{"formula": "TiIrZn2", "sg": "F-43m", "case": "(110) face, d_slab = 8.6 Å", "xc": "optPBE-vdW", "theoretical band-gap energy [eV]": 0.00}
{"formula": "Co4BC", "sg": "Fdd2", "xc": "r²SCAN", "theoretical band-gap energy [eV]": 0.00}
{"formula": "SrRu2Ge2", "sg": "Fddd", "case": "(010) surface, 7.8 Å film", "xc": "r²SCAN+SOC", "theoretical band-gap energy [eV]": 0.00}
{"formula": "WIr2Ga", "sg": "P4/mmm", "case": "(110) face, d_slab = 8.0 Å", "xc": "HSEsol+SOC", "theoretical band-gap energy [eV]": 0.00}
{"formula": "HfZr2TiO8", "sg": "C222", "xc": "HSE", "theoretical band-gap energy [eV]": 4.66}
{"formula": "MgCr5Te8", "sg": "F-43m", "xc": "TPSS", "theoretical band-gap energy [eV]": 0.00}
{"formula": "Zr3ZnN", "sg": "Cmcm", "xc": "GGA-PBEsol", "theoretical band-gap energy [eV]": 0.00}
{"formula": "Bi2AsTe", "sg": "R-3m", "case": "(10-10) surface, 7.8 Å film", "xc": "HISS", "theoretical band-gap energy [eV]": 0.00}
{"formula": "ilmenite-type ZnSnO3", "sg": "R-3", "case": "(10-11) surface, 8.7 Å film", "xc": "r²SCAN", "theoretical band-gap energy [eV]": 1.80, "experiment": "bulk ZnSnO3 (R-3): band gap 3.7 eV (powder, optical absorption)"}
{"formula": "Fr2KYBr6", "sg": "Fm-3m", "case": "(110) surface, 12.4 Å film", "xc": "HSE", "theoretical band-gap energy [eV]": 4.91}
{"formula": "Au3In3Sb", "sg": "R-3", "case": "(0001) face, d_slab = 11.2 Å", "xc": "GGA-PBEsol", "theoretical band-gap energy [eV]": 0.00}
{"formula": "LaPd4In2", "sg": "I4/mmm", "case": "(101) surface, 13.1 Å film", "xc": "optB88-vdW", "theoretical band-gap energy [eV]": 0.00}
{"formula": "TiNbMo4Ru2", "sg": "R-3m", "case": "(10-10) surface, 6.4 Å film", "xc": "HSE", "theoretical band-gap energy [eV]": 0.00}
{"formula": "Nb2VGa3F18", "sg": "P-1", "xc": "GGA-PBEsol", "theoretical band-gap energy [eV]": 0.94}
{"formula": "Sc2S2BrI", "sg": "Pmm2", "case": "ultrathin sheet, N = 2 layers", "xc": "HSEsol", "theoretical band-gap energy [eV]": 2.72}
{"formula": "NiPd3Pt4Bi8", "sg": "P-3m1", "xc": "r²SCAN", "theoretical band-gap energy [eV]": 0.00}
{"formula": "Cu5Sn", "sg": "Cmmm", "case": "(100) face, d_slab = 7.6 Å", "xc": "HSE", "theoretical band-gap energy [eV]": 0.00, "experiment": "bulk Cu5Sn (phase not stated): band gap 0 eV (metallic, no gap)"}
{"formula": "MgMnP", "sg": "P4/nmm", "case": "(100) surface, 9.3 Å film", "xc": "HSEsol", "theoretical band-gap energy [eV]": 0.00}
{"formula": "Ga2TeS", "sg": "P63mc", "case": "ultrathin sheet, layer number N = 1", "xc": "evGW0@r²SCAN", "theoretical band-gap energy [eV]": 2.70}
{"formula": "Ta4Al2CN", "sg": "P-3m1", "xc": "r²SCAN+SOC", "theoretical band-gap energy [eV]": 0.00}
{"formula": "TiTa4W5", "sg": "P4/mmm", "case": "(110) face, d_slab = 4.5 Å", "xc": "r²SCAN+SOC", "theoretical band-gap energy [eV]": 0.00}
{"formula": "CuZn2Al", "case": "film with its surfaces parallel to the (100) planes, thickness t ≈ 9 Å (ordered-cell indices), In substitution at the outermost Al sites", "xc": "GGA-PBEsol", "theoretical band-gap energy [eV]": 0.00}
{"formula": "Ni2AuCu8", "case": "film with its surfaces parallel to the (001) planes, thickness t ≈ 11 Å (ordered-cell indices), Li substitution at the outermost Cu sites", "xc": "HSE", "theoretical band-gap energy [eV]": 0.00}
{"formula": "Sr4O3", "sg": "P-43m", "xc": "WC", "theoretical band-gap energy [eV]": 0.37}